tetragonal CsRbAgBiBr6 in P4mm, tetragonal | r²SCAN (remark: doubtful: it includes the strain energy of another functional's geometry) | energy of mixing from Cs2AgBiBr6 and Rb2AgBiBr6 in the P4/mmm structure -0.507 meV/atom
monoclinic PtPdSe4 in P2/m, monoclinic, neutral antisite Pd on the Se sublattice (PdSe) (next to 2 Pd and 1 Pt), 24 atoms per supercell, pure elements as reference | PET-OMAD-S (machine-learned potential) (remark: doubtful: it includes the strain energy of another functional's geometry) | formation energy 1.08 eV
cubic GdS in Fm-3m, cubic, neutral native S interstitial (S_i), simulation box of 32 atoms | GGA-PBEsol (remark: not the ground state) | largest shift of a host atom 0.310 Å
tetragonal YPt2Si2(1 0 0) in P4/nmm, tetragonal, 6.3 Å thick | GGA-PBE | surface energy 1.35 J/m2
rhombohedral B12AsP in R3m, rhombohedral, neutral antisite As on the P sublattice (AsP), simulation box of 56 atoms | r²SCAN | mean outward shift of the defect site's first shell of neighbours 0.054 Å | largest shift of a host atom 0.054 Å
CsCl-type KI(1 1 0), 12.3 Å thick | PBEsol+D3 | electron affinity 2.17 eV; vs observed: KI (Fm-3m): electron affinity = 1.1 eV
rhombohedral ScAlO3 in R3c, rhombohedral | rigid-ion Morse (force field) | volume 10.0 Å³/atom; vs observed: ScAlO3 (Pnma): volume = 9.30 Å³/atom (293 K, diffraction)
rhombohedral MgZrO3 in R-3, rhombohedral | GGA-PBE (remark: doubtful) | formation energy -3.12 eV/atom
orthorhombic La2SnS5 in Pbam, orthorhombic | PET-OMAD-S (machine-learned potential) (remark: doubtful: it relaxed to a cell whose proportions differ from the given one's by over 8%) | volume 22.4 Å³/atom
triclinic Ni4BiAs3P4 in P1, triclinic | GGA-PBEsol | volume 15.1 Å³/atom
monoclinic Al2B3N5(1 0 0) in C2, monoclinic, 9.4 Å thick | HSE06@PBE | calculated smallest direct gap 5.033 eV
L10 FeNi in P4/mmm, tetragonal | GGA-PBEsol (remark: doubtful) | spin polarisation near the Fermi level -39.35 %
orthorhombic RbRu2Ge2 in Fddd, orthorhombic | MACE-MPA-0 (machine-learned potential) | shear modulus (Hill average) 28.18 GPa | Young's modulus (Hill average) 75.55 GPa
rhombohedral In5P2AsSb2(11-20) in R3m, rhombohedral, 4.4 Å thick | WC (remark: doubtful: it includes the strain energy of another functional's geometry) | surface energy 0.42 J/m2
tetragonal Mg3ZnO4(1 1 0) in P4/mmm, tetragonal, 8.5 Å thick | GGA-PBE | ionization energy 4.64 eV
monoclinic YNbO4 in P2/c, monoclinic, neutral Y vacancy (VY), 24 atoms per supercell, pure elements as reference | MACE-MPA-0+D3(BJ) (machine-learned potential) | formation energy 13.25 eV
monoclinic HfZr2N3 in P21/m, monoclinic | MACE-MPA-0 (machine-learned potential) | formation energy -1.78 eV/atom
monoclinic B3Al2As5(1 0 0) in C2, monoclinic, 12.4 Å thick | GGA-PBE | calculated band gap 0.89 eV
tetragonal Cu3Se2(1 0 0) in P-421m, tetragonal, 12.5 Å thick | vdW-DF-C09 | work function 5.55 eV
dhcp Al in P63/mmc, hexagonal | DFT-LDA | density of states within about 0.2 eV of the Fermi level 0.423 states/eV per atom | mean Fermi velocity 12.56 10⁵ m/s
tetragonal Hf4TiSnSi2O16 in P-4m2, tetragonal | DFT-LDA | calculated band gap 3.76 eV
monoclinic BaPCl(0 1 0) in Cc, monoclinic, 4.7 Å thick | HSE06@PBE | calculated band gap 2.03 eV
tetragonal AlBN2 in P-4m2, tetragonal, neutral N vacancy (VN), 64-atom supercell at -1.2% equibiaxial strain parallel to (001), pure elements as reservoirs | MACE-MPA-0+D3(BJ) (machine-learned potential) | formation energy 4.38 eV
θ-Al2Cu in I4/mcm, neutral Al vacancy, 24-atom cell, Al-rich | vdW-DF-C09 (remark: doubtful: it includes the strain energy of another functional's geometry) | formation energy 1.55 eV
tetragonal Bi2NbVO8(1 0 0) in I-4m2, tetragonal, 11.1 Å thick | GGA-PBEsol | surface energy 0.34 J/m2
monoclinic SnGe5N8 in Pm, monoclinic | GGA-PBEsol | formation energy -0.05 eV/atom
trigonal Sc2InN3(10-10) in P-3m1, trigonal, 8.4 Å thick | GGA-PBEsol | surface energy 2.92 J/m2
trigonal Sn3S2Se4 in P3m1, trigonal, neutral Sn vacancy (VSn) (site 3 of 3), 36 atoms per supercell, pure elements as reference | BLYP+D3(BJ) (remark: doubtful: it includes the strain energy of another functional's geometry) | formation energy 3.09 eV
wurtzite-derived ZnSiN2 | GGA-PBEsol | volume 10.3 Å³/atom
trigonal HfMoC in P3m1, trigonal | GGA-PBE | elastic Debye temperature 319.8 K
tetragonal Li2KAgF4 in I-4, tetragonal | GGA-PBE | elastic Debye temperature 257.7 K
tetragonal Li2PbGeS4 in I-42m, tetragonal, substitutional Ga on the Ge site (GaGe), 1 in every 4 substituted | GGA-PBEsol | substitution energy 0.56 eV